Formula, Symmetry, System, Method, Result, measured
FeCoNi, "Imm2, No. 44", -, DFT-PBEsol, magnetic moment per atom 1.61 μ_B/atom, "Fe0.333Co0.333Ni0.333 (alloy, Fm-3m): saturation moment per atom 1.702 μB (5 K, SQUID magnetometry)"
TiSi2O6, C222, C222 order with 33% unlike pairs, DFT-PBE, ΔE_f -2.77 eV/atom, -